The (11-20) facet of PdAg3 (P-6m2) (film thickness 7.0 Å) was studied in DFT-r2SCAN, where its E_vac − EF equals 4.30 eV.
Within DFT-PBE, the (110) facet of W2MoSi6 (Fmmm) (film thickness 7.9 Å) is found to have an E_vac − EF of 4.80 eV.
The (110) facet of CoNiSi2 (Pmm2) (film thickness 6.5 Å) was studied in DFT-r2SCAN (remark: doubtful), where its E_vac − EF equals 4.91 eV.
The (110) facet of B2 MgAg (film thickness 11.6 Å) was studied in DFT-PBE, where its E_vac − EF equals 4.12 eV.
Within DFT-PBE, the (0001) surface of Ti (P6/mmm) (3.7 Å film) is found to have an E_vac − EF of 3.27 eV. Experiment gives Ti (P63/mmc) a work function of 4.6 eV ((0001) face).
Within DFT-PBEsol, the (010) facet of Fe4Ni (Fmmm) (film thickness 4.0 Å) is found to have an E_vac − EF of 4.54 eV.
Within DFT-r2SCAN, the (110) facet of L10 NiFe (film thickness 3.5 Å) is found to have an E_vac − EF of 4.56 eV.
Within DFT-PBE, the (100) facet of TaWO4 (Cmmm) (film thickness 14.0 Å) is found to have an E_vac − EF of 4.25 eV.
Within DFT-PBEsol, the (001) facet of PdSe2 (Pa-3) (film thickness 12.4 Å) is found to have an E_vac − EF of 4.86 eV. In the lab, PdSe2 (puckered pentagonal layered, Pbca) shows a work function of 4.88 eV (film, 20 layers, Kelvin probe force microscopy).
Within DFT-r2SCAN, an isolated sheet of MoSeTe (R3m) (number of layers: 4) (remark: doubtful) is found to have an E_vac − EF of 5.55 eV.
The (100) surface of PrCuAl3 (I4mm) (4.2 Å film) was studied in DFT-PBEsol, where its E_vac − EF equals 4.05 eV.
The (100) facet of PtNiGe (Pmmn) (film thickness 4.2 Å) was studied in vdW-DF-C09, where its E_vac − EF equals 4.81 eV.